Computed values

crystal; symmetry; case; functional; result; expt.
C8N12P4S8; P-1; -; r²SCAN+rVV10; bulk modulus K 10 GPa; -
intermetallic LuNi4Ag; F-43m; (111)-oriented surface; RPBE; N adsorption energy (RPBE) -0.67 eV; -
CsIr2Si2 (cesium iridium silicide); I4/mmm; (001)-oriented surface, slab: large; r2SCAN; r²SCAN adsorption energy of CO -0.48 eV; -
MgHfO3; R-3; -; HSE06; "theoretical direct band gap 6.81 eV; ρ_calc 7.25 g/cm3; decomposition energy (negative if stable) 55 meV atom⁻¹"; -
FO2Sb; C2/c; -; r²SCAN+rVV10; atomic volume 12.3 Å^3/atom; -
intermetallic Ti3Rh2AgAu; Cmmm; (100)-oriented surface; r2SCAN; surface energy γ 0.93 J/m²; -
intermetallic Pt2FeAl; I4/mmm; -; r2SCAN; atomic volume 14.2 Å^3/atom; -
Cr2Ge3O12Sr3 garnet; -; -; r²SCAN+rVV10; "ρ_calc 5.25 g/cm3; decomposition energy (negative if stable) -12 meV atom⁻¹; atomisation energy per atom 5.55 eV/atom"; -
Zr2TeO6; P21/c; -; r2SCAN; bulk modulus K 101 GPa; -
Nd2Si2O7; P-1; -; HSE06; atomic volume 12.7 Å^3/atom; Nd2Si2O7 (P212121): volume = 13.84 Å³/atom (diffraction)
chalcopyrite As2BeSi; I-42d; -; G0W0@r²SCAN; one-shot GW band gap 1.91 eV; -
Cl32Cs15I16NaPd8; C2; -; HSEsol; atomic volume 32.7 Å^3/atom; -
In2Se (indium selenide); P-3m1; -; r²SCAN+D4, with faces that a learned potential relaxed and DFT didn't; 5 nm particle formation energy from slabs optimized with a machine learning potential rather than DFT -0.313 eV/atom; -
KAlTe2 (potassium aluminum telluride); I4/mcm; -; r²SCAN+rVV10; atomic volume 31.7 Å^3/atom; -
Ni8In4TaTe8 (nickel indium tantalum telluride); P6_3/mmc; -; HSE06; theoretical energy band gap 0.00 eV; -
Al2BeO6Si; P2_1/c; -; r2SCAN; E_form -3.12 eV/atom; -
CaSnAs2 (calcium tin arsenide); Fdd2; NM calculation; r2SCAN; "ρ_calc 4.67 g/cm3; atomisation energy per atom 3.42 eV/atom"; -
Th4ZrAgIn2; I4/mcm; neutral In vacancy, In-rich; r2SCAN; formation energy E_f 2.77 eV; -
ScNbSi; P4/nmm; -; r2SCAN; mean E_vac for a set of vacancies 2.59 eV; -
intermetallic K3Pd8Hg; P6_3/mmc; (10-11)-oriented surface; r2SCAN; surface energy γ 0.85 J/m²; -
TiCdAl2As4 (titanium cadmium aluminum arsenide); I-4; -; r2SCAN; net magnetic moment μ 0.00 Bohr magnetons per atom; -
Sr7PtSn8O24; P4mm; compare: mixture; PBEsol; "V_PBEsol 13.39 Å^3/atom; E_f (PBEsol) -2.123 eV/atom"; -
Ni19FeO20 (nickel iron oxide); P-1; -; r²SCAN+U; net magnetic moment μ 0.00 Bohr magnetons per atom; -
Ca3GeS4Y2; Cm; -; the study of doping limits (r²SCAN, against HSE06's band edges); "E_pin(p-type) − E_VBM 0.83 eV; n-type doping limit below the CBM -0.65 eV"; -
beta-NaFeO2-type MgN2Sn; -; -; r²SCAN+rVV10; "shear modulus of elasticity 66 GPa; E 170 GPa"; -
Ba3BiO5; P4/m; -; HSE06; "theoretical direct band gap 1.17 eV; theoretical electronic band gap Eg with SOC included 0.25 eV"; -
Na2Mo2O7 (sodium molybdenum oxide); C2/m; -; r2SCAN; "self-trapping energy for holes 0.86 eV; energy of the self-trapped hole level above the valence band maximum 2.41 eV; depth of the small hole polaron state localised on oxygen 2.41 eV"; -
TaMoC (tantalum molybdenum carbide); P-3m1; isolated Cu solute atom; PBEsol; "enthalpy of solution of Cu 2.10 eV; enthalpy of solution of Cu at saturation 2.10 eV; lattice volume change per dissolved copper atom -1.2 Å³; enthalpy of solution at saturation relative to that from the pure element 0.00 eV"; -
Co2Ge4OsTe2; P2_1/c; (100)-oriented surface, slab: large; the study of adsorption in BEEF-vdW (on RPBE's structures); "standard deviation of the hydrogen adsorption energy over the BEEF-vdW ensemble 0.09 eV; standard deviation of the sulfur adsorption energy over the BEEF-vdW ensemble 0.16 eV; BEEF-vdW ensemble uncertainty in the adsorption energy difference between H and S 0.11 eV"; -
N16O9WZr15; R3; -; r2SCAN; atomic volume 12.7 Å^3/atom; -
Lu2O6S7Th2Zn6; P3m1; (11-20)-oriented surface; r2SCAN; surface energy γ 0.72 J/m²; -
Zn4O(SeO4)3; F-43c; -; HSE06; theoretical energy band gap 5.48 eV; -